DFT results

DFT-PBE predicts that altaite (lead monotelluride) has a Voigt–Reuss–Hill shear modulus of 24.06 GPa, an E$_{Hill}$ of 59.85 GPa, an elastic stiffness coefficient c$_{11}$ of 104.8 GPa, an elastic stiffness coefficient c$_{12}$ of 6.04 GPa, an elastic stiffness coefficient c$_{44}$ of 14.20 GPa and a maximum zone-centre vibrational frequency of the computational cell of 70.80 cm-1. Measurements on it find a shear modulus of 22 GPa (cubic, 293 K, polycrystal average from single-crystal data), a Young's modulus of 58 GPa, a C11 of 108 GPa (303.2 K, measured by Houston et al.), a C12 of 7.64 GPa (altaite, 298 K) and a C44 of 13.4 GPa (300 K).

DFT-PBE predicts that rock-salt NaBr [Fm-3m] has a Voigt–Reuss–Hill shear modulus of 11.35 GPa, an E$_{Hill}$ of 28.56 GPa, an elastic stiffness coefficient c$_{11}$ of 39.22 GPa, an elastic stiffness coefficient c$_{12}$ of 9.91 GPa and an elastic stiffness coefficient c$_{44}$ of 9.56 GPa. Experiment gives NaBr (Fm-3m) a shear modulus of 11.58 GPa (NaCl structure, polycrystal, 298 K, Voigt-Reuss-Hill average of single-crystal constants, from single-crystal elastic constants), a Young's modulus of 29 GPa, a C11 of 39.7 GPa (NaCl type, single crystal, 298 K), a C12 of 9.86 GPa (4.2 K) and a C44 of 9.9 GPa (NaCl structure, single crystal, 298 K, adiabatic, ultrasonic).

DFT-PBEsol gives tetragonal AlB$_{3}$N$_{4}$ [P$\bar{4}$m2] (-2.25% (100) biaxial strain) a Voigt–Reuss–Hill shear modulus of 257.9 GPa, an E$_{Hill}$ of 627.4 GPa, a strain energy of 19.21 meV atom⁻¹, a mean in-plane normal stress in the tension-positive convention of -20.37 GPa and a ν$_{VRH}$ of 0.216.

DFT-PBEsol gives rhombohedral ordered Mg$_{0.5}$Zn$_{0.5}$O [R3m] a Voigt–Reuss–Hill shear modulus of 42.78 GPa, an E$_{Hill}$ of 115.9 GPa, an elastic stiffness coefficient c$_{11}$ of 214.2 GPa, an elastic stiffness coefficient c$_{12}$ of 104.4 GPa and an elastic stiffness coefficient c$_{13}$ of 83.90 GPa.